RbCuMnTe2 (Cmme)
functional: r2SCAN+rVV10
largest atomic moment: 4.16 μB
magnetisation: 0.00 T
lead of parallel spins over the best other order: -204 meV per magnetic atom

KNaNi2O4 (P-1)
functional: r2SCAN+U
largest atomic moment: 1.01 μB
magnetisation: 0.00 T
lead of parallel spins over the best other order: -4 meV per magnetic atom

CuF2 (Pmmn)
functional: r2SCAN+rVV10
remark: the magnetic order is undecided
largest atomic moment: 0.77 μB
magnetisation: 0.34 T
lead of parallel spins over the best other order: 0.0 meV per magnetic atom
experimental value: CuF2 (monoclinic distorted rutile, P21/c): ordered moment = 0.75 μB (for Cu, neutron powder diffraction)

Ba2MnPoO6 (Fm-3m)
functional: r2SCAN+U
largest atomic moment: 2.85 μB
magnetisation: 0.00 T
lead of parallel spins over the best other order: -29.8 meV per magnetic atom